{"compound": "Ca3CuN2O", "space_group": "P4/mmm", "system": "+2% uniaxial strain along [001]", "method": "GGA-PBEsol", "mean atomic volume [Å3/atom]": 14.7}
{"compound": "L12 Pt3Sn", "space_group": "Pm-3m", "method": "HSE", "mean atomic volume [Å3/atom]": 16.2, "experiment": "volume 16.00 Å³/atom (diffraction)"}
{"compound": "Pt₄CoRhCu₈", "space_group": "P2/m, monoclinic", "method": "GGA-PBEsol", "mean atomic volume [Å3/atom]": 12.8}
{"compound": "Pb2SeTe", "space_group": "P3m1", "method": "HISS", "mean atomic volume [Å3/atom]": 39.8}
{"compound": "LaPtPb₂Si", "space_group": "I4mm, tetragonal", "method": "rev-vdW-DF2", "mean atomic volume [Å3/atom]": 25.5}
{"compound": "K₂PbAs₂", "space_group": "Ibam, orthorhombic", "method": "GGA-PBEsol", "mean atomic volume [Å3/atom]": 34.9}
{"compound": "HfNi4S4", "space_group": "I-42m", "system": "+0.5% biaxial strain in the (110) plane", "method": "r2SCAN+rVV10", "mean atomic volume [Å3/atom]": 16.3}
{"compound": "ScHfZr2N4", "space_group": "P2/m", "method": "r²SCAN", "mean atomic volume [Å3/atom]": 11.8}
{"compound": "Cd₃PbTe₄", "space_group": "P4̄3m, cubic", "method": "GGA-PBEsol", "mean atomic volume [Å3/atom]": 37.3}
{"compound": "RuNi₄Al₅", "space_group": "P4/mmm, tetragonal", "method": "SevenNet-l3i5 (machine-learned potential)", "mean atomic volume [Å3/atom]": 12.5}
{"compound": "InSCl", "space_group": "R3m", "method": "rev-vdW-DF2", "mean atomic volume [Å3/atom]": 27.7}
{"compound": "Nb₃MnO₆", "space_group": "P6₃22, hexagonal", "method": "r²SCAN", "mean atomic volume [Å3/atom]": 12.2, "experiment": "Nb3MnO6 (Immm): volume 11.77 Å³/atom (298 K, diffraction)"}
{"compound": "Ba3SrMg2Si4O14", "space_group": "Cm", "system": "+2% uniaxial strain along [010]", "method": "GGA-PBEsol", "mean atomic volume [Å3/atom]": 15.0}
{"compound": "Rh4Ir2In2BC", "space_group": "I4/mmm", "method": "GGA-PBEsol", "mean atomic volume [Å3/atom]": 13.7}
{"compound": "chalcopyrite silver thioaluminate", "space_group": "I4̄2d, tetragonal", "system": "at a pressure of 2 GPa", "method": "HSE12", "mean atomic volume [Å3/atom]": 20.7, "experiment": "AgAlS2 (I-42d) at ambient pressure: volume 20.80 Å³/atom (diffraction)"}
{"compound": "ordered CdHf₀.₅Zr₀.₅N₂", "space_group": "P2/m, monoclinic", "method": "GGA-PBEsol", "mean atomic volume [Å3/atom]": 12.5}